{"compound": "Co12Nb2TaW", "space_group": "P3m1", "method": "DFT (r2SCAN)", "length of lattice vector a [Å]": 5.100, "lattice parameter c [Å]": 8.197}
{"compound": "Mg2C3", "space_group": "Pnnm", "system": "Na substituting for Mg, 1 in 16", "method": "DFT (r2SCAN)", "length of lattice vector a [Å]": 5.303, "b-axis lattice constant [Å]": 6.489, "lattice parameter c [Å]": 3.693, "average bond length at the dopant site (5 nearest neighbors) [Å]": 2.486, "relative change in volume per atom [%]": 1.420}
{"compound": "O2W", "space_group": "Fm-3m", "method": "DFT (r2SCAN)", "length of lattice vector a [Å]": 4.904}
{"compound": "MnGa2S2Se2", "space_group": "P1", "system": "Hg substituting for Ga (site 2 of 2), 1 in 10", "method": "DFT (r2SCAN)", "length of lattice vector a [Å]": 5.561, "b-axis lattice constant [Å]": 5.586, "lattice parameter c [Å]": 6.585, "average bond length at the dopant site (4 nearest neighbors) [Å]": 2.597, "relative change in volume per atom [%]": 0.865}
{"compound": "Ag3Bi3GaS8", "space_group": "R-3m", "method": "DFT (r2SCAN)", "length of lattice vector a [Å]": 7.836, "lattice parameter c [Å]": 18.89}
{"compound": "BeSb2Si", "space_group": "I-42d", "method": "DFT (r2SCAN)", "length of lattice vector a [Å]": 5.830, "lattice parameter c [Å]": 11.62}
{"compound": "AsB4P3", "space_group": "P3m1", "method": "hybrid DFT (HSE06)", "length of lattice vector a [Å]": 3.225, "lattice parameter c [Å]": 10.69, "ρ_calc [g cm⁻³]": 3.641, "nearest-neighbor distance averaged over all atoms [Å]": 1.973, "shortest interatomic distance [Å]": 1.959}
{"compound": "Sc4MoAl3", "space_group": "Fmmm", "method": "DFT (PBEsol)", "length of lattice vector a [Å]": 6.676, "b-axis lattice constant [Å]": 6.691, "lattice parameter c [Å]": 13.31, "ρ_calc [g cm⁻³]": 3.986, "nearest-neighbor distance averaged over all atoms [Å]": 2.860, "mean separation ⟨d⟩ between scandium and its 14 closest neighbors [Å]": 3.082}
{"compound": "Hf3Zr2S6Se4", "space_group": "P3m1", "method": "r2SCAN+D3(BJ)", "length of lattice vector a [Å]": 3.694, "lattice parameter c [Å]": 29.97}
{"compound": "LaCu2O4", "space_group": "I41/a", "system": "Cd substituting for Cu, 1 in 8", "method": "DFT (r2SCAN)", "length of lattice vector a [Å]": 5.926, "lattice parameter c [Å]": 9.841, "average bond length at the dopant site (4 nearest neighbors) [Å]": 2.192, "relative change in volume per atom [%]": 2.580}
{"compound": "Pt7Ti", "space_group": "C2/m", "system": "niobium dopant on a titanium site, 1 of 4 replaced", "method": "DFT (r2SCAN)", "length of lattice vector a [Å]": 5.562, "b-axis lattice constant [Å]": 5.561, "lattice parameter c [Å]": 8.370, "average bond length at the dopant site (12 nearest neighbors) [Å]": 2.758, "relative change in volume per atom [%]": 0.535}
{"compound": "KNa2Cu3P2", "space_group": "R-3m", "system": "Sr substituting for Na, 1 in 8", "method": "DFT (r2SCAN)", "length of lattice vector a [Å]": 5.300, "lattice parameter c [Å]": 19.42, "average bond length at the dopant site (14 nearest neighbors) [Å]": 3.265, "relative change in volume per atom [%]": 1.175}
{"compound": "ordered Cd0.25Hg0.75S0.75Se0.25", "space_group": "P1", "method": "DFT (PBEsol)", "length of lattice vector a [Å]": 4.199, "b-axis lattice constant [Å]": 7.276, "lattice parameter c [Å]": 8.044, "ρ_calc [g cm⁻³]": 7.048, "nearest-neighbor distance averaged over all atoms [Å]": 2.555, "mean separation ⟨d⟩ between mercury and its 4 closest neighbors [Å]": 2.578}
{"compound": "C3N5Nb5V3", "space_group": "P3m1", "system": "oxygen dopant on a nitrogen site (site 3 of 5), 20% O substitution", "method": "DFT (r2SCAN)", "length of lattice vector a [Å]": 2.918, "lattice parameter c [Å]": 22.37, "average bond length at the dopant site (6 nearest neighbors) [Å]": 2.231, "relative change in volume per atom [%]": 0.421}
{"compound": "MoN3W2", "space_group": "P-6m2", "method": "DFT (PBEsol)", "length of lattice vector a [Å]": 2.846, "lattice parameter c [Å]": 8.581, "ρ_calc [g cm⁻³]": 13.95, "nearest-neighbor distance averaged over all atoms [Å]": 2.159, "shortest interatomic distance [Å]": 2.140}
{"compound": "AsLiO4Rb2", "space_group": "Cmc21", "experiment": "a = 5.821, c = 7.924 Å (Guinier-Simon X-ray powder diffraction, on the paper's own axes)", "method": "hybrid DFT (HSE06)", "length of lattice vector a [Å]": 5.825, "b-axis lattice constant [Å]": 11.87, "lattice parameter c [Å]": 7.900}